CaInSSe [#160] by BEEF-vdW → cell volume per atom 26.0 A^3/atom
La4Zn3 [#148] by DFT-PBEsol → ρ 6.889 g/cm3, average nearest-neighbor distance 3.166 angstrom, lattice constant a 13.98 angstrom, c 6.424 angstrom, average distance from the Zn site to its 10 nearest neighbors 3.280 angstrom
In5Ga2Sb7 [R3m] by MACE-MPA-0 (machine-learned potential) → frequency of the lowest Γ-point optical mode (negative values denote imaginary frequencies) 19.89 cm⁻¹
Co9CuSn2 [#164] by MACE-MPA-0 (machine-learned potential) (remark: without LO-TO splitting) → highest optical phonon frequency at Γ 230 cm⁻¹
FLiSrTe [#129] by PBEsol+D3 → cell volume per atom 21.0 A^3/atom
Ag5Al2 [#139], P = 2.5 GPa by optB88-vdW → electronic density of states near the Fermi level (within about 0.2 eV) 0.234 states/eV per atom
orthorhombic iridium monosilicide, +1% isotropic strain within the (001) plane by DFT-r2SCAN → first-shell Ir bond distance (max.) 2.576 angstrom, relative change in the (001) interplanar spacing -0.826 %
nickel trialuminide [#47] by PET-OMAD-S (machine-learned potential) (remark: without LO-TO splitting) → highest optical phonon frequency at Γ 411 cm⁻¹
PS5W [#15] by DFT-PBEsol → E_f -0.26 eV per atom
O9Pb3Ti2Zr [#123] by DFT-r2SCAN → hole effective mass (harmonic mean over directions) 0.463 m_e
AuCuO [#11], +1% isotropic strain within the (100) plane by DFT-HSE06 → cell volume per atom 15.4 A^3/atom
C4H4As8 [#14] by r²SCAN+D3(BJ)-ATM → cell volume per atom 18.1 A^3/atom
C4VWZr2 [#166] by MACE-MPA-0 (machine-learned potential) → frequency of the lowest Γ-point optical mode (negative values denote imaginary frequencies) 72.68 cm⁻¹
Fe2Ni3Pt [#123] by PET-OMat-S (machine-learned potential) (remark: without LO-TO splitting) → highest optical phonon frequency at Γ 271 cm⁻¹
C16H28CuN2O2 [C2/c], -1.5% biaxial strain in the (100) plane by Hartree-Fock → maximum spin magnetic moment on a single atom 0.931 μB
OS2Sc6Se6 [#44] by DFT-HSE06 → lattice constant a 12.12 angstrom, b-axis lattice constant 12.67 angstrom, c 6.269 angstrom, ρ 2.841 g/cm3, average nearest-neighbor distance 2.352 angstrom, shortest Sc–neighbor distance in the first coordination shell 1.860 angstrom
As4GeSnZn2 [#40] by PET-OMat-S (machine-learned potential) → compression modulus 53 GPa
Mn2Ta2CSi2 [I4/mmm] by DFT-HSE06 (remark: doubtful) → frequency of the lowest Γ-point optical mode (negative values denote imaginary frequencies) 98.99 cm⁻¹
HfO2TiZr2 [#8] by MACE-MPA-0 (machine-learned potential) → compression modulus 177 GPa
BaSrPb2Se4 [P2/m] by DFT-PBEsol → Hill shear modulus 25.66 GPa, VRH Young's modulus 65.29 GPa, Poisson's ratio (Hill) 0.272, speed of sound (longitudinal, polycrystalline) 3.555 km s⁻¹, transverse acoustic velocity vT in polycrystalline form 1.989 km s⁻¹
C2H8MgN2O4Te2 [#14], P = 8 GPa by r²SCAN50 → theoretical min. direct gap 5.663 eV
Ba3F18GeSn2 [#155] by DFT-HSE06 → theoretical electronic band gap 7.95 eV
YZnPb [P63/mmc], -2.25% biaxial strain in the (11-20) plane by WC → electronic density of states near the Fermi level (within about 0.4 eV) 0.202 states/eV per atom
silver aluminium diselenide [#156] by DD-r²SCANH → theoretical electronic band gap 2.00 eV; vs lab value: AgAlSe2 (chalcopyrite, I-42d): band gap 2.55 eV
C4S5Se [#7], P = 2 GPa by HSE06+D3 → electron effective mass m* 0.79 m_e
beta-cristobalite SiO2 [I-42d] by DFT-r2SCAN → compression modulus 25 GPa; vs lab value: SiO2 (rutile type, P42/mnm): bulk modulus 306 GPa (single crystal, Brillouin scattering)
Ag5Pd3 [P2/m] by DFT-r2SCAN → compression modulus 129 GPa
RhSn2 [I4/mcm] by AM05 → theoretical electronic band gap 0.00 eV; vs lab value: band gap 0 eV (C16, a metal, no gap)
C3H6NSb [C2/c] by r²SCAN+D3(BJ) (remark: doubtful) → cell volume per atom 11.7 A^3/atom; vs lab value: volume 12.48 Å³/atom (173 K, diffraction)
AlInIr2Mg2Ti2 [#115], -1% isotropic strain within the (001) plane by evGW0@r²SCAN → theoretical electronic band gap 1.15 eV
C4SiTa2Ti [#156], ordered, space group P3m1, 30% unlike pairs by DFT-r2SCAN → electronic density of states near the Fermi level (within about 0.4 eV) 0.333 states/eV per atom, E − E(P3m1 order, 40% unlike pairs) -10.51 meV per atom
CuLa4O7 [#12], -1.6% [100] uniaxial strain by MACE-MPA-0 (machine-learned potential) → cell volume per atom 15.4 A^3/atom